When ordered Cd0.25Hg0.75Se (P-43m, no. 215) is calculated with r2SCAN, the length of lattice vector a is 6.180 Å, the crystal density is 7.247 g/cc, the ⟨dNN⟩ is 2.669 Å and the average distance between Se and its 4 nearest neighbours is 2.676 Å.

We ran r2SCAN on a nitrogen-on-carbon substitution in SrMo2Si2C (P4/mmm, no. 123) (sublattice concentration 1/4) and found that its length of lattice vector a is 4.202 Å, its lattice parameter c is 5.591 Å, its mean distance between the dopant and its 4 nearest neighbours is 2.096 Å and its relative change in volume per atom is -0.556 %.

We ran r2SCAN+rVV10 on a silicon-on-tin substitution in 4H-SnS2 (sublattice concentration 1/8) and found that its length of lattice vector a is 3.616 Å, its lattice parameter c is 11.95 Å, its mean distance between the dopant and its 6 nearest neighbours is 2.379 Å and its relative change in volume per atom is -2.393 %.

We ran r2SCAN on S substituting for O (site 4 of 4) in Ba2V5O9 (P4/mmm) (1 in 18) and found that its length of lattice vector a is 3.974 Å, its lattice parameter c is 11.85 Å, its mean distance between the dopant and its 3 nearest neighbours is 2.183 Å and its relative change in volume per atom is 3.873 %.

When a chlorine-on-oxygen substitution in SrRu2O6 (P-31m, no. 162) (sublattice concentration 1/18) is calculated with r2SCAN, the length of lattice vector a is 5.243 Å, the lattice parameter c is 5.386 Å, the mean distance between the dopant and its 2 nearest neighbours is 2.436 Å and the relative change in volume per atom is 4.618 %.

We ran r2SCAN on Si substituting for As (site 1 of 2) in Ga2Al2As3Sb (Cmm2) (1 in 12) and found that its length of lattice vector a is 8.193 Å, its lattice parameter b is 8.202 Å, its lattice parameter c is 5.792 Å, its mean distance between the dopant and its 4 nearest neighbours is 2.427 Å and its relative change in volume per atom is -0.093 %.

We ran HSE06 on In2HfCl2Br4 (C2/m, no. 12) and found that its length of lattice vector a is 12.79 Å, its lattice parameter b is 7.570 Å, its lattice parameter c is 7.715 Å, its crystal density is 4.400 g/cc, its ⟨dNN⟩ is 2.725 Å and its lattice angle β of the conventional cell is 126.2 degrees.

We ran r2SCAN on LaTi2FeO6 (R3, no. 146) and found that its length of lattice vector a is 5.389 Å and its lattice parameter c is 13.64 Å.

We ran r2SCAN on a gallium-on-aluminum substitution in 2H-AgAlO2 (sublattice concentration 1/8) and found that its length of lattice vector a is 2.894 Å, its lattice parameter c is 12.27 Å, its mean distance between the dopant and its 6 nearest neighbours is 1.977 Å and its relative change in volume per atom is 1.190 %.

When Sb substituting for P in Ga4NPAs2 (Pmm2) (1 in 4) is calculated with r2SCAN, the length of lattice vector a is 3.802 Å, the lattice parameter b is 7.658 Å, the lattice parameter c is 5.299 Å, the mean distance between the dopant and its 4 nearest neighbours is 2.598 Å and the relative change in volume per atom is 2.344 %.

We ran PBEsol on FeAl2 (Fd-3m, no. 227) and found that its length of lattice vector a is 10.81 Å.

When RuPt4Cu2Al (P4/mmm) is calculated with r2SCAN, the length of lattice vector a is 3.876 Å and the lattice parameter c is 7.428 Å.

We ran r2SCAN on a silicon-on-boron substitution in GaBNP (Pmc21, no. 26) (sublattice concentration 1/8) and found that its length of lattice vector a is 3.273 Å, its lattice parameter b is 5.812 Å, its lattice parameter c is 5.123 Å, its mean distance between the dopant and its 2 nearest neighbours is 1.776 Å and its relative change in volume per atom is 3.149 %.

When BaAsF (C2/m, no. 12) is calculated with r2SCAN, the length of lattice vector a is 7.780 Å, the lattice parameter b is 4.515 Å, the lattice parameter c is 8.801 Å, the crystal density is 5.186 g/cc, the ⟨dNN⟩ is 2.594 Å and the lattice angle β of the conventional cell is 106.7 degrees.

When a hafnium-on-titanium substitution in Ti2WAl (Fm-3m, no. 225) (sublattice concentration 1/16) is calculated with r2SCAN, the length of lattice vector a is 6.360 Å, the mean distance between the dopant and its 8 nearest neighbours is 2.807 Å and the relative change in volume per atom is 1.084 %.

We ran r2SCAN on Zn5Se2Te3 (Imm2) and found that its length of lattice vector a is 4.204 Å, its lattice parameter b is 21.03 Å and its lattice parameter c is 5.911 Å.

When ordered Cd0.8Hg0.2Te (I-4m2, no. 119) is calculated with r2SCAN, the length of lattice vector a is 4.643 Å and the lattice parameter c is 32.75 Å.

When a manganese-on-titanium substitution in LiNbO3-type MgTiO3 (25% Mn substitution) is calculated with HSE06, the length of lattice vector a is 5.033 Å, the lattice parameter c is 13.56 Å, the mean distance between the dopant and its 3 nearest neighbours is 1.830 Å and the relative change in volume per atom is -2.034 %.

When Co5Cu2Al7 (P4/mmm, no. 123) is calculated with r2SCAN, the length of lattice vector a is 2.822 Å and the lattice parameter c is 20.58 Å.

We ran r2SCAN on a palladium-on-platinum substitution in Ru4Pt (P63/mmc, no. 194) (12.5% Pd substitution) and found that its length of lattice vector a is 2.715 Å, its lattice parameter c is 21.69 Å, its mean distance between the dopant and its 12 nearest neighbours is 2.741 Å and its relative change in volume per atom is -0.100 %.

When Fe substituting for Si in fluorite-type CoSi2 (Fm-3m) (1 in 32) is calculated with r2SCAN, the length of lattice vector a is 5.319 Å, the mean distance between the dopant and its 4 nearest neighbours is 2.300 Å and the relative change in volume per atom is 0.229 %.

We ran r2SCAN on an indium-on-silicon substitution in Ag4SiO4 (P42/n, no. 86) (sublattice concentration 1/4) and found that its length of lattice vector a is 7.598 Å, its lattice parameter c is 4.640 Å, its mean distance between the dopant and its 4 nearest neighbours is 2.051 Å and its relative change in volume per atom is 2.400 %.

We ran PBEsol on a barium-on-calcium substitution in Ca2AgGa6Sn (C222, no. 21) (sublattice concentration 1/6) and found that its length of lattice vector a is 6.179 Å, its lattice parameter b is 6.170 Å, its lattice parameter c is 10.95 Å, its mean distance between the dopant and its 16 nearest neighbours is 3.441 Å and its relative change in volume per atom is 1.833 %.

We ran r2SCAN on Au2AgSn (P4/mmm, no. 123) and found that its length of lattice vector a is 3.655 Å and its lattice parameter c is 5.778 Å.

When Mn6Co5Ge (Cmmm) is calculated with PBEsol, the length of lattice vector a is 4.019 Å, the lattice parameter b is 12.06 Å, the lattice parameter c is 5.700 Å, the crystal density is 8.377 g/cc, the ⟨dNN⟩ is 2.439 Å and the average distance between Co and its 8 nearest neighbours is 2.458 Å.

We ran r2SCAN on RhGe4 (P3121) and found that its length of lattice vector a is 6.217 Å and its lattice parameter c is 7.829 Å. Measurements on RhGe4 (P3121) find a = 6.191, c = 7.808 Å (290 K, X-ray diffraction).

When a tin-on-arsenic substitution (site 5 of 5) in GaAl5As5Sb (Pm, no. 6) (sublattice concentration 1/20) is calculated with r2SCAN, the length of lattice vector a is 7.102 Å, the lattice parameter b is 4.075 Å, the lattice parameter c is 10.00 Å, the mean distance between the dopant and its 4 nearest neighbours is 2.613 Å and the relative change in volume per atom is 1.162 %.

We ran r2SCAN on a silicon-on-phosphorus substitution (site 3 of 3) in Ga6Al2N5P3 (Cm, no. 8) (sublattice concentration 1/6) and found that its length of lattice vector a is 12.90 Å, its lattice parameter b is 3.355 Å, its lattice parameter c is 11.89 Å, its mean distance between the dopant and its 4 nearest neighbours is 2.268 Å and its relative change in volume per atom is 0.288 %.

When Pt2Te (P63/mmc, no. 194) is calculated with r2SCAN, the length of lattice vector a is 3.912 Å, the lattice parameter c is 8.850 Å, the crystal density is 14.66 g/cc, the ⟨dNN⟩ is 2.692 Å and the minimum interatomic distance is 2.692 Å.

When a gallium-on-germanium substitution in WMoGeSi3 (Cmcm, no. 63) (25% Ga substitution) is calculated with r2SCAN, the length of lattice vector a is 4.566 Å, the lattice parameter b is 7.932 Å, the lattice parameter c is 9.143 Å, the mean distance between the dopant and its 10 nearest neighbours is 2.650 Å and the relative change in volume per atom is 0.011 %.

When Ba7GaBi2O2 (I4/mmm, no. 139) is calculated with r2SCAN, the length of lattice vector a is 5.349 Å, the lattice parameter c is 29.51 Å, the crystal density is 5.825 g/cc, the ⟨dNN⟩ is 2.995 Å and the minimum interatomic distance is 2.675 Å.

We ran PBEsol on ScFeCo2Sb2 (Pmn21, no. 31) and found that its length of lattice vector a is 4.174 Å, its lattice parameter b is 8.192 Å, its lattice parameter c is 5.876 Å, its crystal density is 7.639 g/cc, its ⟨dNN⟩ is 2.446 Å and its minimum interatomic distance is 2.364 Å.